Q: What does DFT (r2SCAN) give for TaNbCN (Pmm2) (2 + 2 superlattice)?
A: The formation energy is -0.84 eV per atom.

Q: What does revPBE give for Heusler Cu2MnIn?
A: The density of states within about 0.4 eV of the Fermi level is 0.369 states/eV per atom, the spin polarisation near the Fermi level is -15.80 % and the largest spin moment on one atom is 3.499 μB.

Q: What does SevenNet-0 (machine-learned potential) give for YScIn (P3m1) (4 + 4 superlattice)?
A: The volume is 26.0 Å³ per atom.

Q: What does DFT (PBEsol) give for AgAuYTlO4 (P-6m2, #187) (superlattice, 2/2 stacking)?
A: The formation energy is -1.37 eV per atom.

Q: What does GLLB-SC give for a sheet of MoSe2 (two layers, turned 180°, Se over Se)?
A: The calculated smallest direct gap is 2.156 eV.

Q: What does DFT (PBEsol) give for HfTiCO (R3m)?
A: The volume is 10.9 Å³ per atom.

Q: What does LAK give for a sheet of WSSe (two layers, turned 180°, S over W)?
A: The calculated smallest direct gap is 1.302 eV.

Q: What does SevenNet-l3i5 (machine-learned potential) give for NaLiTi4O6 (P-3m1, #164) (superlattice, 2/2 stacking)?
A: The formation energy is -2.50 eV per atom.

Q: What does DFT (PBEsol) give for Cs2CdPbCl6 (Fm-3m, #225)?
A: The volume is 31.6 Å³ per atom.

Task: estimate the DFT (PBEsol) result for rhombohedral perovskite BiAlO3.
Answer: electron effective mass 0.40 electron masses

As measured, SiS2 (Ibam) has a volume of 24.65 Å³/atom (diffraction).
Task: estimate the PET-OMat-S+D3(BJ) (machine-learned potential) result for orthorhombic SiS2.
Answer: volume 23.8 Å³ per atom

Task: estimate the PET-OMat-S (machine-learned potential) result for Rb2Li2SeS (P21/m) (2 + 2 superlattice).
Answer: bulk modulus 22 GPa

Q: What does PBE+D3(BJ) give for NbWSe2S2 (P3m1, #156) (superlattice, 2/2 stacking)?
A: The volume is 19.2 Å³ per atom.

Q: What does optB88-vdW give for ZrTaCP (P4/mmm, #123)?
A: The density of states within about 0.4 eV of the Fermi level is 0.403 states/eV per atom.

Task: estimate the DFT (LDA) result for a two-dimensional (2D) nanosheet of InTe.
Answer: electron affinity 3.96 eV

Task: estimate the DFT (PBEsol) result for AlIn2GaN4 (Pm, #6) (superlattice, 2/2 stacking).
Answer: calculated band gap 0.72 eV

Task: estimate the MACE-MPA-0 (machine-learned potential) result for KTlPb2I6 (Amm2, #38) (superlattice, 1/1 stacking).
Answer: volume 44.1 Å³ per atom

Q: What does DFT (PBEsol) give for Li2Ag4SnGe (P4/mmm, #123) (superlattice, 1/1 stacking)?
A: The density is 7.966 g/cm³, the mean distance to the nearest neighbour is 2.751 Å, the lattice constant a is 4.484 Å, the lattice constant c is 6.602 Å, the mean distance from Sn to its 8 nearest neighbours is 2.855 Å and the mean distance from Ge to its 8 nearest neighbours is 2.716 Å.

Task: estimate the DFT (r2SCAN) result for HfZrNb2N4 (Pmc21, #26) (superlattice, 2/2 stacking).
Answer: calculated band gap 0.00 eV

As measured, OsAs2 (Pnnm) has a density of 11.21 g/cm³ (omeiite) and a = 5.412, b = 6.19, c = 3.013 Å (on the paper's own axes).
Q: What does DFT (PBEsol) give for omeiite (OsAs2)?
A: The density is 11.16 g/cm³, the mean distance to the nearest neighbour is 2.442 Å, the lattice constant a is 5.428 Å, the lattice constant b is 6.194 Å, the lattice constant c is 3.010 Å and the mean distance from As to its 4 nearest neighbours is 2.476 Å.

Q: What does DFT (r2SCAN) give for Lu2Au2SnGe (P3m1, #156) (superlattice, 1/1 stacking)?
A: The volume is 21.4 Å³ per atom.

Task: estimate the MACE-MPA-0 (machine-learned potential) result for Sb3AlAs4 (Pmm2, #25).
Answer: formation energy -0.03 eV per atom

Q: What does PBE+D3(BJ) give for a two-dimensional (2D) nanosheet of TiSe2?
A: The electron affinity is 5.56 eV.

Q: What does DFT (LDA) give for AlInMnNi (P4mm) (1 + 1 superlattice) (remark: doubtful: it includes the strain energy of another functional's geometry)?
A: The formation energy is -0.16 eV per atom.